Computed values

Compound; Space group; Case; Functional; Remark; Calculated electronic band gap [eV]; measured
Mg4PdSn intermetallic; I422; on the lattice of Mg4PdAl; r²SCAN; -; 0.0; -
Rb4KH5 (rubidium potassium hydride); R-3m; -1% biaxial strain in the (0001) plane; AM05; -; 2.9; -
MgGa2Se4; I-4; on the lattice of MgAl2Se4; GGA-PBEsol; -; 1.9; unstrained MgGa2Se4 (defect chalcopyrite-like, tetragonal, I-4): band gap = 2.96 eV (powder, 300 K, UV-Vis-NIR diffuse reflectance)
MgGa2HfO6; R3; +2.4% uniaxial strain along [11-20]; HSE; -; 5.3; -
ZrTa3Ga2 intermetallic; Fmm2; -; GGA-PBEsol; -; 0.0; -
Nb2ZrTiN4 (niobium zirconium titanium nitride); P3m1; on the lattice of Hf2ZrTiN4; GGA-PBEsol; -; 0.0; -
rhombohedral Al4C3; R-3m; +1.5% biaxial strain in the (11-20) plane, other dimensions held; r2SCAN+rVV10; -; 1.6; unstrained Al4C3 (R-3m): band gap = 3.0 eV (approximate value)
S4Te2Zr3; P-3m1; at 3 GPa; HSE; -; 0.0; -
AgMgO6Se2; C2/m; -1.2% uniaxial strain along [100]; r²SCAN; -; 0.0; -
AsLa2Sb; R-3m; -; HSE; -; 0.0; -
zinc-blende BeSe; F-43m; +3% biaxial strain in the (001) plane; HSE; -; 3.2; unstrained BeSe (F-43m): band gap = 4.0 eV
Pt2S4Te2Zr; P3m1; on the lattice of Hf2ZrS4Te2; HSE; -; 0.0; -
In4Ga2P3As3; P3m1; at 4 GPa; PBE0; -; 1.7; -
As2Te5; Fdd2; -; HSE; doubtful: it relaxed to a cell whose proportions differ from the given one's by over 8%; 1.8; -
AsGa2P; P-4m2; 2 + 2 superlattice; HSE; -; 2.0; AsGa2P (alloy, F-43m): band gap = 2.0 eV (300 K)
Ba2Ca2SiGeTe8; Pm; -; HSE; -; 1.2; -